Within HSE06 hybrid DFT, Cs2ZrCl4Br2 in C2/m is found to have a calculated width of the largest electronic gap close to E_F of 4.473 eV and a calculated HOMO-LUMO energy gap ΔE_HL of 4.473 eV.
Zn incorporated on the Li sublattice (6-fold site) in sodium lithium cobalt fluoride NaLi2CoF6 in R3, rhombohedral (1 in 8) was studied in PBEsol0 (remark: doubtful), where its calculated width of the largest electronic gap close to E_F equals 2.709 eV.
Within HISS, K substituting for Sr in SrWO4 in C2/c (1 in 4) is found to have a calculated width of the largest electronic gap close to E_F of 5.481 eV, a calculated HOMO-LUMO energy gap ΔE_HL of 0.558 eV, a net spin magnetic moment per cell of 1 μB and a maximum site-projected spin moment of 0.400 μB.
Within revTPSS, ordered PbS0.75Se0.25 in Cmmm, orthorhombic is found to have a calculated width of the largest electronic gap close to E_F of 0.352 eV and a calculated HOMO-LUMO energy gap ΔE_HL of 0.352 eV.
Within r²SCAN-L, antimony(III) telluride in Fdd2, orthorhombic is found to have a calculated width of the largest electronic gap close to E_F of 0.299 eV and a calculated HOMO-LUMO energy gap ΔE_HL of 0.299 eV. Experiment gives Sb2Te3 (R-3m) a band gap of 0.3 eV (300 K).
Within HSE06 hybrid DFT, Si incorporated on the P sublattice in cadmium germanium phosphide chalcopyrite (1 in 16) is found to have a calculated width of the largest electronic gap close to E_F of 0.856 eV, a calculated HOMO-LUMO energy gap ΔE_HL of 0.457 eV, a net spin magnetic moment per cell of 1 μB and a maximum site-projected spin moment of 0.196 μB. When undoped CdGeP2 (I-42d) is measured, the band gap is 1.8 eV (0 K).
Within HSE06 hybrid DFT, P incorporated on the N sublattice in Na5WNO4 in Cmc21, orthorhombic (1 in 4) is found to have a calculated width of the largest electronic gap close to E_F of 3.701 eV and a calculated HOMO-LUMO energy gap ΔE_HL of 3.701 eV.
Sb incorporated on the Hg sublattice (site 3 of 3) in beryllium mercury sulfide BeHg3S4 in P1, triclinic (1 in 12) was studied in r2SCAN meta-GGA, where its calculated width of the largest electronic gap close to E_F equals 0.757 eV and its calculated HOMO-LUMO energy gap ΔE_HL equals 0.000 eV.
The neutral P vacancy (site 6 of 8) in indium gallium aluminum phosphide InGa2Al5P8 in Pm, monoclinic (32-atom cell) was studied in DFT-LDA (remark: doubtful), where its calculated width of the largest electronic gap close to E_F equals 0.539 eV.
Within vdW-DF-C09, Re incorporated on the Sr sublattice in tetragonal strontium hafnate in I4/mcm, tetragonal (1 in 6) is found to have a calculated width of the largest electronic gap close to E_F of 1.142 eV and a calculated HOMO-LUMO energy gap ΔE_HL of 1.142 eV. Experiment gives undoped SrHfO3 (cubic perovskite, Pm-3m) a band gap of 6.1 eV.
Rb incorporated on the Ba sublattice in barium aluminum telluride BaAl2Te4 in P4/nbm, tetragonal (1 in 4) was studied in r²SCAN-L, where its calculated width of the largest electronic gap close to E_F equals 1.880 eV and its calculated HOMO-LUMO energy gap ΔE_HL equals 0.000 eV.
Bi incorporated on the S sublattice in silver sulfite in P21/c, monoclinic (1 in 8) was studied in r²SCAN+rVV10, where its calculated width of the largest electronic gap close to E_F equals 2.080 eV and its calculated HOMO-LUMO energy gap ΔE_HL equals 0.092 eV. In the lab, undoped Ag2SO3 (P21/c) shows an optical gap of 3.31 eV (powder, UV-vis diffuse reflectance).
Within HSE06 hybrid DFT, the neutral Se vacancy (site 2 of 3) in wurtz-stannite AgCd2GaSe4 (32-atom cell) is found to have a calculated width of the largest electronic gap close to E_F of 1.791 eV and a calculated HOMO-LUMO energy gap ΔE_HL of 1.791 eV. Measurements on undoped AgCd2GaSe4 (Pmn21) find a band gap of 1.7 eV (293 K, optical absorption edge).
Within HSE06 hybrid DFT, S incorporated on the O sublattice (4-fold site) in Li2HfTeO6 in R3, rhombohedral (1 in 24) is found to have a calculated width of the largest electronic gap close to E_F of 3.561 eV and a calculated HOMO-LUMO energy gap ΔE_HL of 3.561 eV. Measurements on undoped Li2HfTeO6 (R3) find a band gap of 3.98 eV (powder).
The neutral Se vacancy (site 5 of 5) in Cd10SSe5Te4 in P1, triclinic (40-atom cell) was studied in HSE06 hybrid DFT, where its calculated width of the largest electronic gap close to E_F equals 1.187 eV and its calculated HOMO-LUMO energy gap ΔE_HL equals 1.187 eV.
Within revM11, Ir substituting for Si in Bi4Si3O12 in I-43d (1 in 6) (remark: doubtful) is found to have a calculated width of the largest electronic gap close to E_F of 7.936 eV. Experiment gives undoped Bi4Si3O12 (I-43d) an optical gap of 4.35 eV (single crystal, transmission cut-off wavelength).
Within HSE06 hybrid DFT, Y incorporated on the Mg sublattice in normal spinel magnesium aluminate (1 in 8) is found to have a calculated width of the largest electronic gap close to E_F of 6.603 eV and a calculated HOMO-LUMO energy gap ΔE_HL of 0.000 eV.
As incorporated on the C sublattice (site 2 of 3) in GeSi5C5Sn in P3, trigonal (1 in 30) was studied in HSE06 hybrid DFT, where its calculated width of the largest electronic gap close to E_F equals 2.195 eV and its calculated HOMO-LUMO energy gap ΔE_HL equals 0.000 eV.
Within EV93, O substituting for F in PtS4F in P-1 (1 in 4) (remark: doubtful) is found to have a calculated width of the largest electronic gap close to E_F of 0.399 eV.
S substituting for P in Cd2Si2PAs3 in C2 (1 in 4) was studied in HSE06 hybrid DFT, where its calculated width of the largest electronic gap close to E_F equals 1.285 eV and its calculated HOMO-LUMO energy gap ΔE_HL equals 0.000 eV.
Within HSE06 hybrid DFT, a neutral Cu interstitial in cesium iron molybdenum oxide CsFeMo2O8 in P-3, trigonal (36-atom cell) (remark: not the ground state) is found to have a calculated width of the largest electronic gap close to E_F of 2.051 eV, a calculated HOMO-LUMO energy gap ΔE_HL of 0.517 eV, a net spin magnetic moment per cell of 14 μB and a maximum site-projected spin moment of 4.174 μB.
Cd incorporated on the Sb sublattice in a sheet of ScSbSe3 (1 in 4) was studied in r2SCAN meta-GGA, where its calculated width of the largest electronic gap close to E_F equals 1.276 eV and its calculated HOMO-LUMO energy gap ΔE_HL equals 0.000 eV.
Within DSH, Ba incorporated on the Hf sublattice in 1T-hafnium disulfide (1 in 9) is found to have a calculated width of the largest electronic gap close to E_F of 1.335 eV, a calculated HOMO-LUMO energy gap ΔE_HL of 0.857 eV, a net spin magnetic moment per cell of 1.999 μB and a maximum site-projected spin moment of 0.260 μB. In experiments on undoped HfS2 (1T layered, P-3m1), the band gap is 2.0 eV.
Within HSE06 hybrid DFT, the neutral Cu vacancy in copper chromium selenide Cu2CrSe4 in I-42m, tetragonal (35-atom cell) is found to have a calculated width of the largest electronic gap close to E_F of 0.776 eV and a calculated HOMO-LUMO energy gap ΔE_HL of 0.000 eV.